Computed values

C<sub>16</sub>H<sub>12</sub>O<sub>2</sub>S<sub>9</sub> [P-1] | rVV10 | theoretical bandgap energy: 1.01 eV
Co4Ru5 [I4/mmm] | mTASK | theoretical bandgap energy: 0.00 eV
Cd<sub>3</sub>HgTe<sub>4</sub> [Fmm2], under uniaxial strain of +1.5% in the [110] direction | evGW0@r²SCAN | theoretical bandgap energy: 1.05 eV [experiment: Cd0.75Hg0.25Te (alloy, F-43m): optical gap = 1.15 eV (film, electrodeposited as x = 0.72, annealed at 300 C with Hg loss, optical absorption)]
MgSnSeTe [P6<sub>3</sub>mc], fixed CdSnSeTe cell | HSE06 | theoretical bandgap energy: 1.35 eV
CdHgZn<sub>2</sub>Te<sub>4</sub> [Pm] | TASK | theoretical bandgap energy: 1.37 eV
Cs<sub>2</sub>Hg<sub>2</sub>Te<sub>3</sub> [C2/m] | HSE03 | theoretical bandgap energy: 0.70 eV
Sn<sub>3</sub>PbTe<sub>4</sub> [Pm-3m], P = 3 GPa | M08-HX | theoretical bandgap energy: 2.47 eV
TaMo<sub>6</sub> [R-3m] | r²SCAN+SOC | theoretical bandgap energy: 0.00 eV
Au<sub>8</sub>In<sub>2</sub>Bi [P-1], +1.6% (100) biaxial strain | r2SCAN | theoretical bandgap energy: 0.00 eV
Mo3Ru3Ga2 [R3m] | optB86b-vdW | theoretical bandgap energy: 0.00 eV
NpPd<sub>2</sub>Si<sub>2</sub> [I4/mmm], ε<sub>biax</sub> = +3.6% in the (110) plane, all other strains zero | r2SCAN (remark: not the ground state) | theoretical bandgap energy: 0.00 eV
CoZr4N5 [I4/m], spins ferromagnetic | HISS | theoretical bandgap energy: 0.00 eV
Se<sub>2</sub>I [C2/m] | HSEsol | theoretical bandgap energy: 0.81 eV
In3Al2N5 [C2/m] | evGW@r²SCAN | theoretical bandgap energy: 2.42 eV [experiment: Al0.40In0.60N (alloy, P63mc): optical gap = 2.3 eV (film, 298 K, apparent gap, high residual carrier concentration, optical transmittance)]
PtNi<sub>2</sub>Cu<sub>3</sub> [Amm2] | TM | theoretical bandgap energy: 0.00 eV
LiOsF<sub>6</sub> [R-3] | HSE06 | theoretical bandgap energy: 3.49 eV
C<sub>30</sub>H<sub>32</sub>N<sub>2</sub>O<sub>2</sub> [P-1], P = 2 GPa | DD-RSH-CAM | theoretical bandgap energy: 2.01 eV
W3Mo2Ru5 [P4/mmm], on the lattice of Nb3Mo2Ru5 | HSE06 | theoretical bandgap energy: 0.00 eV
Ca<sub>5</sub>Tl<sub>4</sub>Sn [P4/mmm] | LDA | theoretical bandgap energy: 0.00 eV
Ag<sub>2</sub>PbSiO<sub>4</sub> [I-4] | evGW@r²SCAN | theoretical bandgap energy: 2.56 eV
Li<sub>2</sub>Ni<sub>3</sub>As [R-3m] | PBEsol | theoretical bandgap energy: 0.00 eV
C<sub>3</sub>H<sub>9</sub>ClGe [P2<sub>1</sub>/m], P = 4 GPa | MN12-SX | theoretical bandgap energy: 6.65 eV
ZrTaSTe<sub>3</sub> [P3m1], ε<sub>biax</sub> = +3% in the (0001) plane, all other strains zero | r²SCAN+rVV10 | theoretical bandgap energy: 0.00 eV
Ta<sub>3</sub>Os [Pm-3n] | OFR2 | theoretical bandgap energy: 0.00 eV
Ta<sub>2</sub>VFe<sub>3</sub> [R-3m] | r2SCAN (remark: doubtful) | theoretical bandgap energy: 0.00 eV
Ca<sub>2</sub>AgAuAs<sub>2</sub> [Amm2] | HSE06 | theoretical bandgap energy: 0.00 eV
Hf<sub>3</sub>N<sub>4</sub> [C2/m] | HSE06 | theoretical bandgap energy: 1.90 eV [experiment: Hf3N4 (I-43d): band gap = 1.8 eV (at an unstated temperature, by x-ray absorption and emission)]
BaAu<sub>2</sub> [P6/mmm] | HSE06 | theoretical bandgap energy: 0.00 eV
Ti2V4MoWSi4 [Cm] | BEEF-vdW | theoretical bandgap energy: 0.00 eV
C<sub>3</sub>S<sub>8</sub> [P-1], P = 3 GPa | HISS | theoretical bandgap energy: 2.19 eV
TaW<sub>7</sub> [I4/mmm] | r2SCAN | theoretical bandgap energy: 0.00 eV
Pb<sub>3</sub>SiC<sub>6</sub> [R3m] | BEEF-vdW | theoretical bandgap energy: 0.00 eV